Calculated properties

Crystal, Space group, System, Method, Remark, Result, experiment
Ta2Ag, P-3m1, at the lattice parameters of Mo2Ag, RPBE, -, electronic DOS in a window of about ±0.2 eV centered on the Fermi energy 0.945 states/eV per atom; average Fermi velocity 3.738 10⁵ m/s, -
TiAl3 (titanium trialuminide), P4/mmm, -, PBE, -, volume per atom 16.5 Å3/atom, -
PtIn2, Fm-3m, -, r2SCAN, -, formation energy per atom -0.61 eV per atom, -
BaAlGeH, P3m1, (0001)-plane biaxial strain: +1%, PBE, -, calculated minimum direct band gap 1.149 eV, -
RuNi, P-3m1, -, r2SCAN, -, electronic DOS in a window of about ±0.2 eV centered on the Fermi energy 1.321 states/eV per atom; average Fermi velocity 2.941 10⁵ m/s, -
KNa3I4, Pm-3m, -, r2SCAN, -, direction-averaged hole mass m_h (harmonic mean) 0.857 m0, -
Al3P2As, P3m1, -, GFN1-xTB (tight binding), -, Hill shear modulus 34.53 GPa; Hill-averaged Young's modulus 88.83 GPa; elastic stiffness c11 123.6 GPa; elastic stiffness c12 46.45 GPa; elastic stiffness c13 38.03 GPa; elastic stiffness c33 131.4 GPa, -
Sc2InN3, I4/mmm, +2.4% [001] uniaxial strain, HSE06, -, calculated E_g 1.52 eV, -
ScInN2, R-3m, -, PET-OMAD-S (machine-learned potential), -, formation energy per atom -0.94 eV per atom, -
rocksalt barium monoselenide, -, "uniaxial ε_[110] = -1.5%, ε_⊥ = 0", TASK, -, direction-averaged hole mass m_h (harmonic mean) 0.636 m0, -
Rb (elemental rubidium), I4/mmm, -, PW91, -, calculated E_g 0.00 eV, "Rb (phase not stated): band gap = 0 eV (a metal, no gap)"
rhombohedral barium metatitanate, -, -1.5% [0001] uniaxial strain, rigid-ion Morse (force field), doubtful, "strain-induced change in total energy 2.842 meV/atom; uniaxial stress (+ tensile, − compressive) -4.742 GPa", -
HfTaCu2, P-6m2, -, LDA (VWN), -, electronic DOS in a window of about ±0.2 eV centered on the Fermi energy 0.822 states/eV per atom; average Fermi velocity 2.886 10⁵ m/s, -
OsO2, P42/mnm, -, r2SCAN, -, free-carrier plasma energy averaged over all directions 3.431 eV; basal-plane Drude plasma energy ħω_p 3.562 eV; c-axis Drude plasma frequency 3.155 eV; orientation-averaged ρλ product 16.80 10⁻¹⁶ Ω m²; ρλ perpendicular to the c-axis 15.54 10⁻¹⁶ Ω m²; ρ_0 × λ (∥ c) 20.06 10⁻¹⁶ Ω m², -
MgCNi3, Pm-3m, -1% biaxial strain in the (001) plane, MACE-MPA-0 (machine-learned potential), -, volume per atom 10.9 Å3/atom, -
AlB2-type zirconium boride, P6/mmm, (10-10)-plane biaxial strain: -1%, optB86b-vdW, -, calculated E_g 0.00 eV, -
LiBaAs, P-6m2, under 0.5 GPa, HSE06@PBE, -, calculated minimum direct band gap 1.231 eV, -
orthorhombic osmium diboride, -, "+2.4% (010) biaxial strain, out-of-plane dimension fixed", PBE, -, electronic DOS in a window of about ±0.2 eV centered on the Fermi energy 0.221 states/eV per atom; strain-induced change in total energy 23.87 meV/atom; avg. in-plane stress (+ = tension) 16.37 GPa, -
NbWMoNi, F-43m, -, RPBE, -, calculated E_g 0.00 eV, -
ZnGeN2 (zinc germanium dinitride), R-3m, (0001)-plane biaxial strain: +1.2%, PBEsol, -, out-of-plane strain ε_⊥ for the (0001) orientation -0.538 %, -
rocksalt sodium fluoride, -, under 4.5 GPa, PBEsol, without LO-TO splitting, ω_max(Γ) 292 cm^-1, NaF (Fm-3m) at ambient pressure: highest zone-centre phonon = 250.5 cm⁻¹
cubic barium difluoride, -, -, PBEsol, -, conduction-band effective mass 0.48 m0, -
InBPSb, R3m, -, PET-OMat-S (machine-learned potential), -, elastic stiffness c44 34.12 GPa; Voigt-Reuss-Hill Poisson ratio ν_VRH 0.244; Vickers hardness (empirical model) 6.348 GPa; aggregate compressional wave velocity V_P 4.893 km/s; transverse elastic wave velocity in the polycrystal 2.848 km/s; elastic Debye temperature θ_D 334.2 K, -
vacancy-ordered double perovskite cesium chlorostannate, Fm-3m, -, HSE06@PBE, -, calculated E_g 3.99 eV, "optical gap = 3.97 eV (cubic vacancy-ordered double perovskite, powder, UV-visible reflectance/absorption)"